Within HISS, a (110)-oriented surface of Sr2SnO4 (strontium orthostannate) (space group Cmce) (5.2-Å-thick slab) is found to have a computed bandgap of 4.32 eV. In the lab, bulk Sr2SnO4 (Cmce) shows an optical gap of 4.6 eV (roughly, at an unstated temperature, by optical absorption).
Within HSE, InGa4PAs4 (space group R3m) is found to have a computed bandgap of 0.87 eV.
Within GGA-PBEsol, CrPt (space group P4/mmm) is found to have a computed bandgap of 0.00 eV.
Within optB88-vdW, the (010) ZrNb2C3 surface (space group Immm) (9.0-Å-thick slab) is found to have a computed bandgap of 0.00 eV.
Within HSEsol, the (110) Cd2SPo surface (space group I-42d) (6.7-Å-thick slab) is found to have a computed bandgap of 1.91 eV.
A film, in (0001) orientation, of NbCo3 (≈14 Å thick, Co → Ir substitution at the outermost Co sites) was studied in r²SCAN, where its computed bandgap equals 0.00 eV.
the (010) Cd2HgS3 surface (space group Cmc2_1) (10.8-Å-thick slab) was studied in N12-SX, where its computed bandgap equals 2.08 eV.
Within DD-r2SCANH, ordered SrSe0.75Te0.25 (space group Pmmm) is found to have a computed bandgap of 3.36 eV.
the (110) FeCo3Ge surface (space group Cmcm) (7.6-Å-thick slab) was studied in HSE, where its computed bandgap equals 0.00 eV.
Y2Ge3 (space group C2/m) was studied in MS2, where its computed bandgap equals 0.00 eV.
Pd3PtP2Te6 (space group P-3m1) was studied in HSE, where its computed bandgap equals 0.00 eV.
Within r2SCAN+rVV10, the (110) Ti2CoZn surface (space group P4/mmm) (6.3-Å-thick slab) is found to have a computed bandgap of 0.00 eV.
Within HSE, a film, in (110) orientation, of Ta3MnRu2 (≈9 Å thick, Mn → Fe substitution at the outermost Mn sites) is found to have a computed bandgap of 0.00 eV.
the (001) Mg5Pt2 surface (space group C2/c) (7.5-Å-thick slab) was studied in HISS, where its computed bandgap equals 0.00 eV.
Within vdW-DF-cx, MoRuAl4 (space group Cmmm) is found to have a computed bandgap of 0.00 eV.
the (10-11) CoCu surface (space group R-3m) (4.3-Å-thick slab) was studied in HISS, where its computed bandgap equals 0.00 eV.